First-principles data

1. TaC in F4̄3m, #216: DFT (PBEsol) bulk modulus 238 GPa [experimental value: TaC (Fm-3m): bulk modulus 344 GPa (room-temperature experiment of Brown et al. 1966)]
2. WTiSi₂ in P6̄m2, #187, (010) face, 5.9 Å thick layer: PET-OMAD-S (machine-learned potential) surface energy 2.23 J/m2
3. NbWSe₄ in Pm, #6: PBE+D3(BJ) lattice constant a 5.816 Å, lattice constant b 3.358 Å, lattice constant c 6.508 Å, density 8.115 g/cm³, mean distance to the nearest neighbour 2.547 Å, mean distance from Se to its 3 nearest neighbours 2.563 Å
4. Ta₂NbC₃ in Immm, #71, (010) face, 4.4 Å thick layer: DFT (LDA) work function 3.69 eV